## As in #164
rVV10 results
mean atomic volume: 26.0 Å^3/atom
expt.: As (R-3m): volume = 21.30 Å³/atom (4 K, diffraction)